Simulation summary

DFT (LDA) predicts that zinc-blende CdTe (F-43m) has a computed band gap of 0.58 eV. Experiment gives it a band gap of 1.51 eV (single crystal, 300 K, optical absorption).
WC predicts that V3NbO10 (Amm2) (remark: doubtful) has a mean electron effective mass of 1.24 electron masses.
DFT (LDA) predicts that a neutral Cd-site vacancy (site 4 of 4) in monoclinic beryllium cadmium zinc telluride BeCd<sub>4</sub>Zn<sub>3</sub>Te<sub>8</sub> (Pm) (32 atoms/cell) has a mean outward shift of the defect site's first shell of neighbours of -0.288 Å and a largest shift of a host atom of 0.358 Å.
DFT (LDA) gives the monoclinic lanthanum copper indium oxide LaCu<sub>2</sub>InO<sub>4</sub> (010) surface (C2/m) (3.6 Å thick film) (remark: doubtful: it includes the strain energy of another functional's geometry) a surface energy of 0.72 J/m².
SevenNet-0 (machine-learned potential) predicts that monoclinic CoPd<sub>3</sub>Ge<sub>2</sub>Si<sub>2</sub> (Pm) has a bulk modulus of 127 GPa.
LAK gives the orthorhombic ordered Hf<sub>0.5</sub>Zr<sub>0.5</sub>O<sub>2</sub> (010) surface (Pmmn) (7.1 Å thick film) an electron affinity of 2.09 eV.
DFT-r2SCAN gives monoclinic manganese rhodium phosphide MnRhP<sub>4</sub> (P2/m) a net magnetic moment of 0.03 μB per atom.
DFT-PBE gives the orthorhombic zirconium titanium nitride ZrTiN (010) surface (Cmmm) (11.5 Å thick film) a density of states within about 0.2 eV of the Fermi level of 0.906 states/eV per atom.
DFT-PBEsol predicts that orthorhombic ordered Ga<sub>0.75</sub>Al<sub>0.25</sub>P (Amm2) has a hole mass (harmonic mean over directions) of 0.235 m_e and a highest zone-centre vibration of the computed cell of 437.8 cm⁻¹.
PET-OMat-S (machine-learned potential) predicts that NiZnAs2Te2 (Pmn21) (remark: doubtful: it relaxed to a cell whose proportions differ from the given one's by over 8%) has a formation energy of -0.08 eV per atom.
DFT-PBE predicts that the tetragonal ordered Sn<sub>0.5</sub>Si<sub>0.5</sub>O<sub>2</sub> (100) surface (P-42<sub>1</sub>m) (6.8 Å thick film) has a computed smallest direct gap of 1.966 eV.
DFT-r2SCAN gives the (001) surface of GeSnO4 (P21/c) (10.3 Å film) a surface energy of 1.60 J/m².